First-principles data

crystal & space group & system & lab value & functional & volume [Å³ per atom] \\
\hline
Sn$_{2}$GeSiO$_{8}$ & Pm, no. 6 & (001) in-plane biaxial strain of +1.5% & - & SevenNet-l3i5 (machine-learned potential) & 10.8 \\
LiBVO$_{4}$ & Pnma, no. 62 & - & - & PBE+U & 9.5 \\
ordered Hf$_{0.75}$Zr$_{0.25}$O$_{2}$ & P$\bar{4}$m2, no. 115 & (001) in-plane biaxial strain of +2.4% & - & GGA-PBE & 11.8 \\
La$_{2}$Mn$_{3}$AuSi$_{4}$ & P$\bar{4}$m2, no. 115 & - & - & LDA & 16.7 \\
Ti$_{2}$HfCN$_{2}$ & P3m1, no. 156 & - & - & SevenNet-l3i5 (machine-learned potential) & 10.6 \\
PbZrO$_{3}$ (lead(II) zirconate) & I4/m, no. 87 & - & PbZrO3 (Pbam): volume 14.27 Å³/atom (100 K, diffraction) & GGA-PBE & 17.9 \\
Sc$_{3}$In$_{2}$AlN$_{6}$ & C2/m, no. 12 & (001) in-plane biaxial strain of -1.5% & - & PET-OMat-S (machine-learned potential) & 11.3 \\
YSc2InN4 & P2/m & +2.25% biaxial strain in the (001) plane & - & MACE-MPA-0 (machine-learned potential) & 13.1 \\
NaMgHBr2 & Pmmm & at 2 GPa & - & CHGNet 0.3.0 (machine-learned potential) & 21.0 \\
ZrSi$_{3}$O$_{8}$ & Fmm2, no. 42 & (100) in-plane biaxial strain of -1.5% & - & rigid-ion Morse (force field) & 20.9 \\
CdZnO2 & P-4m2 & - & - & PET-OMat-S+D3(BJ) (machine-learned potential) & 14.2 \\
Sr$_{2}$FeVO$_{6}$ & P4/mmm, no. 123 & at 4 GPa & - & SevenNet-0 (machine-learned potential) & 11.7 \\
PtCu$_{3}$Al$_{8}$ & C2, no. 5 & - & - & GGA-PBE & 15.3 \\
NaYBi & I4/mmm, no. 139 & (001) in-plane biaxial strain of -4.5% & - & revPBE & 28.3 \\
CoPd3Ni2Si3 & I-4m2 & at 6 GPa & - & r²SCAN & 13.8 \\
CdMnTe$_{2}$ & P$\bar{3}$m1, no. 164 & - & - & MACE-MPA-0 (machine-learned potential) & 27.1 \\
NaLaHf$_{2}$O$_{6}$ & Amm2, no. 38 & at 2 GPa & - & GGA-PBE & 13.7 \\
Hf$_{3}$SiO$_{8}$ & Immm, no. 71 & (100) in-plane biaxial strain of -0.75% & - & LAK & 11.2 \\
WP (tungsten monophosphide) & P$\bar{6}$m2, no. 187 & - & WP (Pnma): volume 14.39 Å³/atom (diffraction) & GGA-PBEsol & 14.3 \\
strontium acetylide-II & - & - & volume 19.25 Å³/atom (diffraction) & MACE-MPA-0+D3(BJ) (machine-learned potential) & 18.8 \\
ordered InP$_{0.4}$Sb$_{0.6}$ & Imm2, no. 44 & uniaxially strained by +1% along [010] & - & PET-MAD-S 1.6 (machine-learned potential) & 31.0 \\
FeBN$_{2}$ & P$\bar{6}$m2, no. 187 & - & - & LDA & 10.0 \\
Hg$_{6}$S$_{2}$SeTe$_{3}$ & Cm, no. 8 & (001) in-plane biaxial strain of -2% & - & MACE-MPA-0+D3(BJ) (machine-learned potential) & 30.7 \\
α-stannous selenide & Pnma, no. 62 & uniaxially strained by +2.25% along [010] & unstrained SnSe (Fm-3m): volume 27.27 Å³/atom (diffraction) & LDA & 25.3 \\